Simulation summary

Compound; Space group; System; observed; Method; Remark; Result
monoclinic wolframite-type CuWO4; -; (010) biaxial strain, ε∥ = +3%, ε⊥ = 0; -; r²SCAN; not the ground state; net magnetic moment μ 0.17 μB per atom
LuTe; #187; -; LuTe (Fm-3m): volume = 26.48 Å³/atom (diffraction); r²SCAN; -; V/N 27.8 A^3/atom
Pb2SSe; #122; -; -; PET-OMat-S (machine-learned potential); -; V/N 38.5 A^3/atom
Zn2SnSeS3; #8; -; -; HSE06; -; formation energy -0.69 eV/atom
WO3; P-421m; -; WO3 (P21/c): density = 7.16 g/cm³ (specific gravity); HSE06; -; "lattice parameter a 7.542 Å; lattice constant c 3.900 Å; crystal density 6.943 g/cc; average distance between W and its 6 nearest neighbours 1.922 Å"
AuGeAs; #160; -; -; r2SCAN0; -; calculated E_gap 1.86 eV
B2 PdAl; #221; +3.38% [110]/[001] shear strain; -; MACE-MPA-0 (machine-learned potential); without LO-TO splitting; highest Γ-point phonon frequency 235 cm^-1
TiGe; #63; -; -; HSEsol; -; DOS near EF (about ±0.4 eV) 0.360 states/eV per atom
ScAuTe2; #166; -; -; HSE06; -; "crystal density 6.267 g/cc; average nearest-neighbor distance 2.659 Å; lattice parameter a 4.290 Å; lattice constant c 24.80 Å; avg. NN distance at the Te site (4 neighbors) 2.839 Å"
CoNiB2; Amm2; -; -; HSE06; -; "shear sound speed (polycrystalline) 4.451 km/s; Debye temperature ΘD from the average sound velocity 750.5 K"
Bi2TeO6; #68; -; -; MACE-MPA-0 (machine-learned potential); -; formation energy -1.28 eV/atom
Cu3Ir4Ge2; #164; -; -; MS0; -; DOS near EF (about ±0.2 eV) 0.517 states/eV per atom
LaRuIrB2; #119; fixed LaRuCoB2 cell; -; GGA-PBEsol; -; "phonon-limited in-plane resistivity ρab at 300 K 20.78 uOhm cm; ρph(300 K) along c 24.73 uOhm cm; electron-phonon coupling parameter 0.479; conduction-electron mean free path at 300 K 6.218 nm"
LaScS2; R3m; -; -; r²SCAN; -; "crystal density 4.748 g/cc; average nearest-neighbor distance 2.693 Å; lattice parameter a 3.829 Å; lattice constant c 20.49 Å; avg. NN distance at the Sc site (6 neighbors) 2.643 Å"
Ga3BP4; P-4m2; +1.5% biaxial strain in the (001) plane; -; MACE-MPA-0+D3(BJ) (machine-learned potential); -; V/N 18.0 A^3/atom
Na2Ga2OSe3; C2; -1% uniaxial strain along [010]; -; PET-OMat-S (machine-learned potential); -; V/N 23.2 A^3/atom
ZrTiZn10; #12; -; -; GGA-PBEsol; -; compression modulus 105 GPa
SnPbS2; #6; -; -; rVV10; "doubtful: the cells may differ in a second way, such as a distortion that only some of them made, so their differences needn't come from the stated change; without LO-TO splitting"; highest Γ-point phonon frequency 213 cm^-1
SrCa3O4; Pm-3m; +3% biaxial strain in the (001) plane; -; r²SCAN; -; V/N 15.4 A^3/atom
infinite-layer SrCuO2; P4/mmm; +3.6% uniaxial strain along [110], other dimensions held; -; MGGAC; -; "DOS near EF (about ±0.2 eV) 0.188 states/eV per atom; average band velocity magnitude at EF 6.513 10⁵ m/s"
Hf3ZrGe4; #8; -; -; PET-OMAD-S (machine-learned potential); -; V/N 18.0 A^3/atom
BaCd2N2; #164; -; -; HSEsol; -; V/N 17.2 A^3/atom
HgZn4Se3Te2; #160; -; -; GGA-PBEsol; without LO-TO splitting; highest Γ-point phonon frequency 228 cm^-1
GaAl3AsP2Sb; Cm; -; -; LDA; -; electron band mass 0.19 m_0